gallium nitride (GaN) in #166 was studied in LDA (remark: doubtful: it includes the strain energy of another functional's geometry), where its formation energy per atom equals -0.21 eV atom⁻¹. In the lab, GaN (P63mc) shows a formation enthalpy of -130 kJ/mol (a quantity whose measured values have been debated).
The (100) surface of Ga2S2Se in #44 (film 7.5 angstroms in thickness) was studied in HSE06@PBE, where its IP equals 6.84 eV.